Calculated properties

Q: What does r2SCAN give for NiAgCu4 in R-3m, No. 166?
A: The near-Fermi-level density of states (DOS, window half-width ≈ 0.2 eV) is 0.438 states/eV per atom.

Q: What does vdW-DF2 give for hexagonal trilithium phosphide?
A: The lowest ω_opt(Γ) (< 0 if imaginary) is 124.2 1/cm.

Task: estimate the rev-vdW-DF2 result for Cu3PBi in P-6m2 (remark: doubtful: it includes the strain energy of another functional's geometry).
Answer: formation energy 0.28 eV per atom

Q: What does PBEsol give for Al8As7Sb in Pm, No. 6 ((001) biaxial strain, ε = -1%)?
A: The average volume per atom is 23.4 Å^3/atom.

Task: estimate the r2SCAN+D3(BJ)-ATM result for In4SbAs3 in P-43m, No. 215.
Answer: compression modulus 55 GPa

Q: What does PBE give for mercury(II) sulfate in F-43m, No. 216 (remark: doubtful)?
A: The calculated electronic band gap is 1.50 eV.
In the lab, HgSO4 (Pmn21) shows a band gap of 4.13 eV (298 K, UV-Vis-NIR transmittance).

Task: estimate the PBEsol result for Zn3TlPAs2 in P-6m2, No. 187 ((0001) biaxial strain, ε = +0.5%).
Answer: near-Fermi-level density of states (DOS, window half-width ≈ 0.2 eV) 0.480 states/eV per atom and E_strained − E_unstrained 0.420 meV per atom

Q: What does Stillinger-Weber (force field) give for Zn4SSe2Te in P3m1, No. 156 ((0001) biaxial strain, ε_∥ = +2.4%, ε_⊥ = 0)?
A: The E_strained − E_unstrained is 17.65 meV per atom and the mean in-plane normal stress in the tension-positive convention is 4.669 GPa.

Task: estimate the WC result for Sr2ZrTiO6 in P4/mmm, No. 123.
Answer: calculated direct gap E_g,dir 2.393 eV

Q: What does PBEsol give for Ti2GaAl in Pmmm (+1% biaxial strain in the (001) plane)?
A: The near-Fermi-level density of states (DOS, window half-width ≈ 0.2 eV) is 0.852 states/eV per atom.

Task: estimate the PBE result for Nb8Ni2AlSi in P422, No. 89 (remark: doubtful: it includes the strain energy of another functional's geometry).
Answer: formation energy -0.25 eV per atom

Q: What does SCAN give for Sr2PtTeO6 in I4/m, No. 87 (remark: doubtful: it includes the strain energy of another functional's geometry)?
A: The formation energy is -1.90 eV per atom.